Computed values

When MgTe3 [P-421m] is calculated with DFT (PBE) (remark: without LO-TO splitting), the highest zone-center phonon frequency is 229 cm⁻¹. We ran DFT (PBEsol) on a two-dimensional structure of Sb₄S₃SeTe₂ (-1.2% uniaxial strain in its plane, at right angles to a shortest lattice vector) (remark: doubtful) and found that its electron affinity is 4.53 eV. When KSbSe₂ [P2/c, #13] (-1.5% biaxial strain in the (100) plane) is calculated with PET-MAD-S 1.6 (machine-learned potential), the energy relative to the unstrained cell is 1.249 meV/atom and the mean in-plane stress, positive in tension is -0.396 GPa. We ran DFT (r2SCAN) on WCu [R-3m] and found that its theoretical band gap is 0.00 eV. We ran DFT (r2SCAN) on Ga₂InAlO₆ [P3̄m1, #164] and found that its mean electron effective mass is 0.27 electron masses. When Pt₆Ge₂Si [P6̄2m, #189] (+2% uniaxial strain along [1-100], other dimensions held) is calculated with DFT (LDA), the density of states within about 0.2 eV of the Fermi level is 0.211 states/eV per atom, the energy relative to the unstrained cell is 4.886 meV/atom and the uniaxial stress, positive in tension is 5.284 GPa. We ran DFT (PBEsol) on defect chalcopyrite CdAl2Te4 [I-4] and found that its theoretical band gap is 1.61 eV. We ran DFT (PBEsol) on Co₆TiGe₆ [P6/mmm, #191] (+2% biaxial strain in the (11-20) plane) and found that its volume is 12.9 Å³ per atom. When a two-dimensional structure of InSbTe₃ (+0.75% biaxial strain in its plane) is calculated with DFT (PBEsol), the energy relative to the unstrained cell is 0.686 meV/atom and the mean in-plane stress, positive in tension is 0.561 N/m. We ran mBJ on SnMgGe₂O₇ [C2, #5] (on the lattice of CdSnGe2O7) and found that its theoretical smallest direct gap is 4.252 eV. When TiZrGe₂ [Cmmm, #65] is calculated with DFT (PBE), the density of states within about 0.2 eV of the Fermi level is 0.491 states/eV per atom and the mean Fermi velocity is 3.382 10⁵ m/s. We ran vdW-DF on LiPt2 [Fd-3m] and found that its theoretical band gap is 0.00 eV. When hexagonal close-packed metallic silver (+1.5% biaxial strain in the (0001) plane) is calculated with EAM (force field), the energy relative to the unstrained cell is 4.362 meV/atom and the mean in-plane stress, positive in tension is 2.609 GPa. Experiment gives Te (P3121) a C44 of 31.8 GPa (single crystal), a Poisson's ratio of 0.33 (hexagonal), a longitudinal speed of sound of 2610 m/s, a transverse speed of sound of 1.41 km/s (polycrystal, 98% dense, ultrasonic pulse-echo) and a Debye temperature of 153 K (trigonal). When trigonal Te [P3121] is calculated with PBE+D3, the elastic constant C44 is 38.63 GPa, the Poisson's ratio (Hill average) is 0.226, the longitudinal speed of sound in a polycrystal is 3.035 km/s, the transverse speed of sound in a polycrystal is 1.806 km/s and the elastic Debye temperature is 184.9 K. When ZrHfS₄ [P3̄m1, #164] (+1.2% biaxial strain in the (0001) plane) is calculated with PBE+D3(BJ), the volume is 22.1 Å³ per atom. We ran DFT (PBE) on TiZrSr₂O₆ [Pmm2, #25] (remark: doubtful: it includes the strain energy of another functional's geometry) and found that its formation energy is -3.20 eV per atom. When InAlSc₄N₆ [C2, #5] is calculated with DFT (PBE), the mean electron effective mass is 0.42 electron masses. We ran PBE+U on LuBi2O4Cl [P4/mmm] and found that its hole mass (harmonic mean over directions) is 0.881 m_e. When MoReO₆ [P42₁2, #90] is calculated with DFT (PBEsol) (remark: doubtful: it includes the strain energy of another functional's geometry), the formation energy is -1.81 eV per atom. In the lab, WSSe (alloy, P63/mmc) shows an optical gap of 1.77 eV (1 layer, micro-photoluminescence peak). We ran GLLB-SC on WSSe [P3̄m1, #164] (+4.5% shear strain between [1-100] and [11-20]) and found that its theoretical smallest direct gap is 1.986 eV. When Al₂Ga₂NP₃ [Pm, #6] is calculated with GFN1-xTB (tight binding), the volume is 19.7 Å³ per atom. When wurtzite gallium(III) antimonide is calculated with DFT (PBE), the volume is 30.0 Å³ per atom. We ran DFT (PBE) on Co₃Ti₃SiGe₂ [P6̄2m, #189] and found that its net magnetic moment is 0.08 μB per atom. We ran hybrid DFT (HSE06) on a two-dimensional structure of zirconium disulphide and found that its theoretical smallest direct gap is 2.537 eV. As measured, Mg (hex, P63/mmc) has a band gap of 0 eV (a metal, no gap). We ran TPSS on dhcp elemental magnesium (started as P63/mmc) and found that its theoretical band gap is 0.00 eV. We ran DFT (PBEsol) on NiFeF₄ [Cmmm, #65] and found that its formation energy is -1.75 eV per atom. When W3MoS4Se4 [Pm] is calculated with HSE06@PBE, the theoretical smallest direct gap is 1.664 eV. We ran DFT (PBE) on Zr₃Hf₃N₄ [C2/m, #12] (+1.5% uniaxial strain along [001]) and found that its density of states within about 0.2 eV of the Fermi level is 0.412 states/eV per atom, its energy relative to the unstrained cell is 2.972 meV/atom and its uniaxial stress, positive in tension is 4.615 GPa. When Ni₃Sc₄O₆F₆ [I4̄3m, #217] is calculated with PBE+U, the formation energy is -2.89 eV per atom. When Zn3P2 (P42/nmc) at ambient pressure is measured, the volume is 18.59 Å³/atom (diffraction). We ran PET-OMat-S (machine-learned potential) on trizinc diphosphide [Pn3̄m, #224] (at 4 GPa) and found that its volume is 17.8 Å³ per atom. When Si3Ge3N8 [Pm] (+1% biaxial strain in the (001) plane) is calculated with DFT (PBE) (remark: doubtful), the energy relative to the unstrained cell is 2.667 meV/atom. When Na2BaMgPNO8 [P3] (+1.2% uniaxial strain along [11-20]) is calculated with DFT (PBE), the lattice constant c is 7.274 Å, the density is 3.672 g/cm³, the mean distance to the nearest neighbour is 1.734 Å, the shortest distance from N to its first shell of neighbours is 1.321 Å, the longest distance from N to its first shell of neighbours is 1.439 Å and the mean transverse strain is -0.381 %.